GaSeCl in P3m1; a calculation of effective masses (r²SCAN on HSE06+D3's structure, without spin-orbit coupling); hole mass in the lightest direction: 0.95 mₑ; hole mass in the heaviest direction: 3.31 mₑ; holes' distance to the next band at their edge: 0.00 eV; electrons' least distance to the next band, among the states near their edge: 3.22 eV; holes' least distance to the next band, among the states near their edge: 0.00 eV
MgO6Pb2Te in #148; a calculation of effective masses (r²SCAN on HSE06's structure, without spin-orbit coupling); hole mass in the lightest direction: 0.95 mₑ; hole mass in the heaviest direction: 1.89 mₑ; holes' distance to the next band at their edge: 0.54 eV; electrons' least distance to the next band, among the states near their edge: 3.47 eV; holes' least distance to the next band, among the states near their edge: 0.23 eV
Ba2CuH6Li in #123; a calculation of effective masses (r²SCAN on HSE06's structure, without spin-orbit coupling); hole mass in the lightest direction: 0.27 mₑ; hole mass in the heaviest direction: 0.91 mₑ; holes' distance to the next band at their edge: 0.81 eV; electrons' least distance to the next band, among the states near their edge: 0.03 eV; holes' least distance to the next band, among the states near their edge: 0.71 eV; mean mass of the heavier carrier in r2SCAN: 0.55 mₑ
Cu3AsS4 in Pmn21; a calculation of effective masses (r²SCAN on HSE06's structure, without spin-orbit coupling); hole mass in the lightest direction: 0.70 mₑ; hole mass in the heaviest direction: 1.58 mₑ; holes' distance to the next band at their edge: 0.06 eV; electrons' least distance to the next band, among the states near their edge: 0.28 eV; holes' least distance to the next band, among the states near their edge: 0.00 eV; mean mass of the heavier carrier in r2SCAN: 1.08 mₑ
CaCuP in P63/mmc; a calculation of effective masses (r²SCAN on HSE06's structure, without spin-orbit coupling); hole mass in the lightest direction: 0.16 mₑ; hole mass in the heaviest direction: 0.90 mₑ; holes' distance to the next band at their edge: 0.00 eV; electrons' least distance to the next band, among the states near their edge: 0.04 eV; holes' least distance to the next band, among the states near their edge: 0.00 eV [lab value: CaCuP (P63/mmc): hole mass 0.44 m_e (film)]
Ba2MnCd3As4 in P21/m; r²SCAN+rVV10; hole mass in the lightest direction: 0.31 mₑ; hole mass in the heaviest direction: 0.97 mₑ; density-of-states mass of the holes: 0.64 mₑ; holes' distance to the next band at their edge: 0.03 eV; holes' least distance to the next band, among the states near their edge: 0.00 eV; distance from the holes' edge to the other spin's: 0.00 eV
γ-GeMg2O4; a calculation of effective masses (r²SCAN on HSE06's structure, without spin-orbit coupling); hole mass in the lightest direction: 2.55 mₑ; hole mass in the heaviest direction: 2.55 mₑ; holes' distance to the next band at their edge: 0.00 eV; electrons' least distance to the next band, among the states near their edge: 1.47 eV; holes' least distance to the next band, among the states near their edge: 0.00 eV
Ge2N3Na in #36; a calculation of effective masses (r²SCAN on HSE06's structure, without spin-orbit coupling); hole mass in the lightest direction: 1.73 mₑ; hole mass in the heaviest direction: 6.05 mₑ; holes' distance to the next band at their edge: 0.06 eV; electrons' least distance to the next band, among the states near their edge: 1.81 eV; holes' least distance to the next band, among the states near their edge: 0.00 eV
TlRa2NbO6 in Fm-3m; a calculation of effective masses (r²SCAN on HSE06's structure, without spin-orbit coupling); hole mass in the lightest direction: 0.83 mₑ; hole mass in the heaviest direction: 0.83 mₑ; holes' distance to the next band at their edge: 0.39 eV; electrons' least distance to the next band, among the states near their edge: 1.49 eV; holes' least distance to the next band, among the states near their edge: 0.00 eV
Ca6N2SeSi in #65; a calculation of effective masses (r²SCAN on HSE06's structure, without spin-orbit coupling); hole mass in the lightest direction: 0.16 mₑ; hole mass in the heaviest direction: 0.85 mₑ; holes' distance to the next band at their edge: 0.10 eV; electrons' least distance to the next band, among the states near their edge: 0.09 eV; holes' least distance to the next band, among the states near their edge: 0.03 eV; mean mass of the heavier carrier in r2SCAN: 0.34 mₑ
Mg3O6Te in #146; a calculation of effective masses (r²SCAN on HSE06's structure, without spin-orbit coupling); hole mass in the lightest direction: 6.88 mₑ; hole mass in the heaviest direction: 7.62 mₑ; holes' distance to the next band at their edge: 0.15 eV; least vertical distance from the electrons' band to the next, near its edge, in r2SCAN: 4.40 eV; holes' least distance to the next band, among the states near their edge: 0.00 eV
AcGaO3 in #167; a calculation of effective masses (r²SCAN on HSE06's structure, without spin-orbit coupling); hole mass in the lightest direction: 0.80 mₑ; hole mass in the heaviest direction: 1.90 mₑ; holes' distance to the next band at their edge: 0.71 eV; electrons' least distance to the next band, among the states near their edge: 1.12 eV; holes' least distance to the next band, among the states near their edge: 0.11 eV
Zn3TeO6 in R3; a calculation of effective masses (r²SCAN on HSE06's structure, without spin-orbit coupling); hole mass in the lightest direction: 2.91 mₑ; hole mass in the heaviest direction: 7.17 mₑ; holes' distance to the next band at their edge: 0.10 eV; electrons' least distance to the next band, among the states near their edge: 4.28 eV; holes' least distance to the next band, among the states near their edge: 0.00 eV
chalcopyrite CuGaS2; DFT-r2SCAN; hole mass in the lightest direction: 0.71 mₑ; hole mass in the heaviest direction: 1.06 mₑ; density-of-states mass of the holes: 0.94 mₑ; holes' distance to the next band at their edge: 0.13 eV; holes' least distance to the next band, among the states near their edge: 0.06 eV; distance from the holes' edge to the other spin's: 0.00 eV [lab value: hole mass 0.69 m_e (single crystal, Hall-effect analysis)]
Cu2S3Si in #44; a calculation of effective masses (r²SCAN on HSE06's structure, without spin-orbit coupling); hole mass in the lightest direction: 0.47 mₑ; hole mass in the heaviest direction: 7.15 mₑ; holes' distance to the next band at their edge: 0.77 eV; electrons' least distance to the next band, among the states near their edge: 1.97 eV; holes' least distance to the next band, among the states near their edge: 0.31 eV; distance from the electrons' edge to the other spin's: 0.00 eV
ZrNBr in R-3m; r²SCAN+D4; hole mass in the lightest direction: 0.69 mₑ; hole mass in the heaviest direction: 1.70 mₑ; holes' distance to the next band at their edge: 0.83 eV; mean electron mass within the layers: 0.54 mₑ